{"formula": "Mn2InB2", "sg": "Cmmm, No. 65", "case": "(100) surface plane, 8.6 Å film", "xc": "PBEsol", "remark": "doubtful", "specific surface energy [J/m^2]": 2.68}
{"formula": "GaAlSb2", "sg": "P3m1", "case": "(11-20) surface, 8.7 Å film", "xc": "PBE", "calculated Eg (direct) [eV]": 1.296}
{"formula": "1T-titanium diselenide", "sg": "P-3m1, No. 164", "case": "sheet, 3 layers", "xc": "r²SCAN+rVV10", "DOS within ~0.2 eV of EF [states/eV per atom]": 0.199}
{"formula": "L12 Pt3Cd", "case": "arsenic substituting for cadmium (As(Cd)), 1 in 8", "xc": "r2SCAN", "substitution energy E_sub [eV]": 0.64}
{"formula": "CsCl-type LiAg", "sg": "Pm-3m, No. 221", "case": "(110) surface plane, 9.0 Å film", "xc": "PBE", "E_vac − EF [eV]": 3.47}
{"formula": "hexagonal Laves phase CaMg2", "case": "hafnium substituting for calcium (Hf(Ca)), 1 in 12", "xc": "PW91", "remark": "doubtful: it includes the strain energy of another functional's geometry", "substitution energy E_sub [eV]": 1.77}
{"formula": "FeS (iron(II) sulfide)", "sg": "P4/nmm, No. 129", "case": "sheet, 3 layers", "xc": "MS2", "remark": "doubtful", "DOS within ~0.2 eV of EF [states/eV per atom]": 0.493}
{"formula": "InAlS3", "sg": "Cm", "xc": "PBE+D3", "hole eff. mass (directional harmonic avg.) [m_0]": 0.743}
{"formula": "ZrRuP (zirconium ruthenium phosphide)", "sg": "P31m, No. 157", "case": "gold substituting for ruthenium (Au(Ru)), 1 in 9", "xc": "r2SCAN", "remark": "doubtful: it includes the strain energy of another functional's geometry", "substitution energy E_sub [eV]": 1.51}
{"formula": "wurtzite InAs", "sg": "P63mc", "case": "(10-10) surface, 3.7 Å film", "measured": "InAs (wurtzite, P63mc): band gap = 0.48 eV (nanostructure, 10 K, polarized photocurrent spectroscopy)", "xc": "r²SCAN+rVV10", "calculated Eg (direct) [eV]": 1.701}
{"formula": "PbGeO2", "sg": "Pc, No. 7", "case": "sheet, 1 layer", "xc": "r²SCAN+rVV10", "electron affinity χ [eV]": 2.17}
{"formula": "RuFe2Ni3", "sg": "P4/mmm", "case": "(110) surface, 5.3 Å film", "xc": "PET-OMat-S (machine-learned potential)", "specific surface energy [J/m^2]": 2.45}